Calculated properties

## InBPSb (P222_1, No. 17)
PET-MAD-S 1.6 (machine-learned potential) results
remark: doubtful: it relaxed to a cell whose proportions differ from the given one's by over 8%; without LO-TO splitting
highest Γ-point phonon frequency: 692 cm^-1

## Ni3PtV2 (P4/mmm, No. 123)
HSE06 hybrid DFT results
remark: without LO-TO splitting
highest Γ-point phonon frequency: 293 cm^-1

## Hg2Zn5Se7 (R3m, No. 160)
PET-OMat-S (machine-learned potential) results
remark: without LO-TO splitting
highest Γ-point phonon frequency: 220 cm^-1

## ScNiC2 (Amm2)
MACE-MPA-0 (machine-learned potential) results
remark: without LO-TO splitting
highest Γ-point phonon frequency: 1292 cm^-1

## VNbSi3C5 (P3m1, No. 156)
SevenNet-l3i5 (machine-learned potential) results
remark: without LO-TO splitting
highest Γ-point phonon frequency: 830 cm^-1

## AlPd7 (I4/mmm, No. 139)
PET-OMAD-S (machine-learned potential) results
remark: without LO-TO splitting
highest Γ-point phonon frequency: 255 cm^-1

## CsLiGeF6 (P312)
DFT (PBEsol) results
remark: without LO-TO splitting
highest Γ-point phonon frequency: 581 cm^-1

## Zn4RbAs3 (P4/mmm, No. 123), +1% biaxial strain in the (001) plane
r2SCAN meta-GGA results
remark: without LO-TO splitting
highest Γ-point phonon frequency: 228 cm^-1

## MgTa3N (Cmcm, No. 63)
MACE-MPA-0 (machine-learned potential) results
remark: without LO-TO splitting
highest Γ-point phonon frequency: 462 cm^-1

## NbS2 (niobium disulfide), 2D form, +1% uniaxial strain in its plane, at right angles to a shortest lattice vector
GFN1-xTB (tight binding) results
remark: without LO-TO splitting
highest Γ-point phonon frequency: 354 cm^-1

## CoRu5Nb2 (Pmmm, No. 47)
PET-OMat-S (machine-learned potential) results
remark: without LO-TO splitting
highest Γ-point phonon frequency: 209 cm^-1

## HfAu4Hg (C2/m)
MACE-MPA-0 (machine-learned potential) results
remark: doubtful: it relaxed to a cell whose proportions differ from the given one's by over 8%; without LO-TO splitting
highest Γ-point phonon frequency: 142 cm^-1

## MgSr4O5 (I4/mmm, No. 139)
MACE-MPA-0 (machine-learned potential) results
remark: without LO-TO splitting
highest Γ-point phonon frequency: 592 cm^-1

## CuMoHf6 (Pmmm, No. 47)
MACE-MPA-0 (machine-learned potential) results
remark: without LO-TO splitting
highest Γ-point phonon frequency: 137 cm^-1

## BiSn3Rh6Sr (P-6m2, No. 187)
PET-OMAD-S (machine-learned potential) results
remark: without LO-TO splitting
highest Γ-point phonon frequency: 215 cm^-1

## ScAlO3 (scandium aluminate) (P6_3/mmc, No. 194)
DFT (PBEsol) results
remark: without LO-TO splitting
highest Γ-point phonon frequency: 770 cm^-1

## Al4PtGd2Si2 (I4/mmm, No. 139)
PET-OMat-S (machine-learned potential) results
remark: without LO-TO splitting
highest Γ-point phonon frequency: 364 cm^-1

## CuAlO2 (copper aluminum oxide) (C2, No. 5)
MACE-MPA-0 (machine-learned potential) results
remark: doubtful; without LO-TO splitting
highest Γ-point phonon frequency: 750 cm^-1
expt.: CuAlO2 (delafossite, R-3m): highest zone-centre phonon 767 cm⁻¹ (powder, Raman spectroscopy)

## SnAg2SrSe4 (I-42m, No. 121)
PET-OMat-S (machine-learned potential) results
remark: without LO-TO splitting
highest Γ-point phonon frequency: 221 cm^-1

## Ti2Pb2O5 (P4/mmm, No. 123)
vdW-DF3-opt2 results
remark: without LO-TO splitting
highest Γ-point phonon frequency: 523 cm^-1

## Mo4N3 (C2/m, No. 12)
DFT (PBEsol) results
remark: without LO-TO splitting
highest Γ-point phonon frequency: 601 cm^-1

## In2Ag3 (P-3m1, No. 164)
PET-OMat-S (machine-learned potential) results
remark: without LO-TO splitting
highest Γ-point phonon frequency: 167 cm^-1

## PtCoSi4 (P4/mmm, No. 123)
PET-OMat-S (machine-learned potential) results
remark: without LO-TO splitting
highest Γ-point phonon frequency: 388 cm^-1

## AgCuS (Cmcm), -2% biaxial strain in the (001) plane
SevenNet-0 (machine-learned potential) results
remark: without LO-TO splitting
highest Γ-point phonon frequency: 293 cm^-1